First-principles data

- monoclinic cadmium nitride (C2/m, No. 12): r2SCAN+D4 volume 15.0 Å³ per atom
- hexagonal NbS₂Se₂Sn (P6̄m2, No. 187), at 1.5 GPa: LDA volume 20.1 Å³ per atom
- orthorhombic HfZr₄ (Immm, No. 71): r2SCAN volume 22.9 Å³ per atom
- ScAlN2 (C2/m), -1% uniaxial strain along [100]: PBEsol volume 9.8 Å³ per atom
- fct CoPt, ε_[001] = -1%, uniaxial: TM volume 13.0 Å³ per atom [expt.: unstrained CoPt (P4/mmm): volume = 13.34 Å³/atom (diffraction)]
- trigonal AsB₃PSb (P3m1, No. 156), ε_[0001] = +0.8%, uniaxial: r2SCAN volume 14.6 Å³ per atom
- triclinic Cd₅PbS₃Te₃ (P1, No. 1): PET-OMAD-S (machine-learned potential) volume 30.2 Å³ per atom
- rock salt indium monoselenide (Fm3̄m, No. 225): r2SCAN+D4 volume 24.9 Å³ per atom
- orthorhombic Au₅Ru (Cmmm, No. 65): r2SCAN volume 17.1 Å³ per atom
- cubic manganese aluminum (Pm3̄m, No. 221), -1% isotropic strain within the (111) plane: LDA volume 11.8 Å³ per atom
- trigonal CrN₃WZr (P3m1, No. 156): PET-OMat-S (machine-learned potential) volume 10.4 Å³ per atom
- Rh5Sn (Cmmm): HSE12 volume 14.3 Å³ per atom
- zinc blende manganese mononitride: r2SCAN volume 9.4 Å³ per atom
- tetragonal GaV₂ (I4/mmm, No. 139): HSEsol volume 13.3 Å³ per atom
- hexagonal AuCaSb (P6₃mc, No. 186), ε_[11̄00] = -1.2%, uniaxial: HSE06 volume 25.1 Å³ per atom [expt.: unstrained AuCaSb (P63/mmc): volume = 23.85 Å³/atom (diffraction)]
- monoclinic GeS₂SeSn₂ (Cm, No. 8): PBEsol volume 23.2 Å³ per atom